DFT results

Task: estimate the DFT-PBE result for a (001)-oriented orthorhombic SrCaSi surface in Pnma, no. 62 (13.5 Å thick film).
Answer: electron affinity χ 1.01 eV

Task: estimate the DFT-PBE result for a (001)-oriented orthorhombic Ta2WSi6 surface in C222, no. 21 (19.6 Å thick film).
Answer: workfunction 4.11 eV

Task: estimate the r²SCAN+D3(BJ) result for aluminum-site lead (site 3 of 5) in rhombohedral Al5P2As3 in R3m, no. 160 (1/15 substitution) (remark: doubtful).
Answer: total spin moment per cell 0.250 μ_B and maximum spin magnetic moment on a single atom 0.027 μ_B

Task: estimate the RPBE result for a (0001)-oriented hexagonal GeO2 surface (5.7 Å thick film).
Answer: ionization potential (IP) 7.94 eV

Task: estimate the DFT-PBE result for orthorhombic Pd2GeSi in Pmn21, no. 31.
Answer: mean atomic volume 15.8 Å³ per atom

Task: estimate the PW91 result for I substituting for Se (next to 2 Ta and 1 Zr) in a sheet of HfZrTaSe6 (1 in 18).
Answer: electronic density of states near the Fermi level (within about 0.4 eV) 0.296 states/eV per atom

Q: What does PET-OMat-S (machine-learned potential) give for a neutral indium self-interstitial in hexagonal CuInS2 in P63/mmc, no. 194 (relative to the pure elements, supercell of 32 atoms)?
A: The defect formation energy is 0.27 eV.

Q: What does DFT-PBEsol give for Pt substituting for Au in Mg5Au in R32 (1 in 4)?
A: The substitution energy is -0.48 eV.

Q: What does PBE0 give for orthorhombic AlInGaPSb2 in C2221, no. 20 (remark: doubtful: it includes the strain energy of another functional's geometry)?
A: The energy relative to the composition-weighted average of In2GaPSb2 and Al2GaPSb2 in their I-4m2 forms is -2.763 meV/atom.

Task: estimate the DFT-PBE result for a (001)-oriented rutile HfO2 surface (11.3 Å thick film).
Answer: electron affinity χ 2.01 eV
Measurements on HfO2 (phase not stated) find an electron affinity of 2.5 eV.

Task: estimate the vdW-DF-C09 result for a (11-20)-oriented hexagonal Y2In surface in P63/mmc, no. 194 (8.0 Å thick film).
Answer: electronic density of states near the Fermi level (within about 0.2 eV) 1.300 states/eV per atom

Task: estimate the PBE+D3 result for a (11-20)-oriented CuPt-type InGaAs2 surface (8.4 Å thick film).
Answer: ionization potential (IP) 4.95 eV

Q: What does DFT-PBEsol give for a (11-20)-oriented rhombohedral RbO3Br surface in R3m, no. 160 (6.1 Å thick film)?
A: The electron affinity χ is 2.20 eV.

Task: estimate the DFT (r2SCAN) result for a neutral beryllium antisite on the magnesium site in trigonal BeMgO2 in P3m1, no. 156 (relative to the pure elements, supercell of 36 atoms) (remark: doubtful: it includes the strain energy of another functional's geometry).
Answer: defect formation energy -0.20 eV

Task: estimate the DFT-PBE result for Li2O in Fm-3m.
Answer: static ε_r 7.6
In experiments on Li2O (Fm-3m), the static permittivity is 8.06 (by infrared reflectivity, on a single crystal).

Q: What does DFT-PBEsol give for a (100)-oriented orthorhombic Zn5S2Se2Te surface in Imm2, no. 44 (6.0 Å thick film)?
A: The electron affinity χ is 3.77 eV.